DFT results

PBE+D3 run on Ru3Sn7 (space group Im-3m) finished: formation energy = -0.23 eV per atom
r2SCAN-L run on rhombohedral BiI3 (space group R-3) finished: formation energy = -0.52 eV per atom [experimental value: formation enthalpy = -150 kJ/mol (298 K)]
RPBE run on spinel CdCr₂S₄ (space group Fd-3m, no. 227) finished: formation energy = -0.69 eV per atom
hybrid DFT (HSE06) run on sylvanite AgAuTe₄ finished: formation energy = -0.11 eV per atom
DFT-PBE run on Ag8 Ge1 S6 (space group Pna2₁, no. 33) (remark: it relaxed far from the starting structure) finished: formation energy = -0.14 eV per atom [experimental value: formation enthalpy = -310 kJ/mol (298 K, EMF)]
DFT (r2SCAN) run on Gd1 In3 (space group Pm-3m, no. 221) finished: formation energy = -0.53 eV per atom
revPBE+D3 run on Cl3 In1 (space group C2/m, no. 12) finished: formation energy = -1.25 eV per atom [experimental value: formation enthalpy = -128.4 kcal/mol, or -1.392 eV/atom (298 K)]
DFT-PBEsol run on K4 Nb2 S11 (space group Pca2₁, no. 29) finished: formation energy = -0.94 eV per atom
B3LYP run on B3 Cs1 O5 (space group P2₁2₁2₁, no. 19) finished: formation energy = -2.64 eV per atom
DFT-PBE run on La1 P12 Ru4 (space group Im-3, no. 204) finished: formation energy = -0.71 eV per atom
RPBE run on Pb1 Te3 Tl4 (space group I4/mcm, no. 140) finished: formation energy = -0.35 eV per atom
vdW-DF-cx run on γ'-MoC (space group P63/mmc) finished: formation energy = -0.03 eV per atom [experimental value: MoC (phase not stated): formation enthalpy = -8.368 kJ/mol (298 K)]
r2SCAN+rVV10, corrected for spin-orbit coupling run on berthierite (FeSb₂S₄) finished: formation energy = -0.35 eV per atom [experimental value: formation enthalpy = -0.3793 eV/atom (298.15 K, critical compilation of equilibrium and calorimetric data)]
vdW-DF2 run on As1 Zn1 (space group Pbca, no. 61) finished: formation energy = -0.16 eV per atom
DFT (r2SCAN) run on half-Heusler ZrNiSn finished: formation energy = -0.75 eV per atom
r2SCANh run on anti-CdCl2-type Y₂C finished: formation energy = -0.42 eV per atom
RPA run on B2 ScRh, r2SCAN-optimized structure finished: formation energy = -1.03 eV per atom [experimental value: formation enthalpy = -189 kJ/mol, or -0.979 eV/atom]
HSEsol run on alpha-BeCl₂ finished: formation energy = -1.57 eV per atom [experimental value: formation enthalpy = -494 kJ/mol (SiS2 type)]
PBE+D3 run on Na2In2GeSe6 (space group Cc) finished: formation energy = -0.67 eV per atom
hybrid DFT (HSE06) run on Cu2ZnSnS4 (space group I-4) finished: formation energy = -0.59 eV per atom [experimental value: formation enthalpy = -0.6058 eV/atom]
BEEF-vdW run on I2 O6 Pd1 (space group Pbca, no. 61) finished: formation energy = -0.27 eV per atom
DFT (r2SCAN) run on Ba3 O13 V4 (space group C2/c, no. 15) finished: formation energy = -2.96 eV per atom
r2SCAN+D4 run on Bi2 Cd1 S4 (space group C2/m, no. 12) finished: formation energy = -0.55 eV per atom
AM05 run on rock-salt ScN (space group Fm-3m) finished: formation energy = -1.96 eV per atom [experimental value: formation enthalpy = -285 kJ/mol (298 K)]
r2SCANh run on tetragonal CsAuCl3 perovskite (space group I4/mmm) finished: formation energy = -1.27 eV per atom
RPBE run on RbTiO(PO4) (space group Pna21) finished: formation energy = -2.44 eV per atom
HSE06+D3 run on rutile-type ZnF₂ finished: formation energy = -2.47 eV per atom [experimental value: formation enthalpy = -764.4 kJ/mol (298 K, fluorine bomb calorimetry)]
optB88-vdW run on Sn3 Zr5 (space group P6₃/mcm, no. 193) finished: formation energy = -0.55 eV per atom [experimental value: formation enthalpy = -569.6 kJ/mol, or -0.7379 eV/atom (direct synthesis calorimetry)]
PET-OMATPES (a learned potential that was trained on r2SCAN), at its own relaxed structure and not DFT's run on orthorhombic PdGe finished: formation energy = -0.43 eV per atom
MS2 run on cubic Mg₂Si finished: formation energy = -0.15 eV per atom [experimental value: formation enthalpy = -63.59 kJ/mol (cubic)]
r2SCAN0 run on In1 Pd2 Zr1 (space group Fm-3m, no. 225) finished: formation energy = -0.91 eV per atom
revPBE run on C15 HfV2 (space group Fd-3m) finished: formation energy = 0.04 eV per atom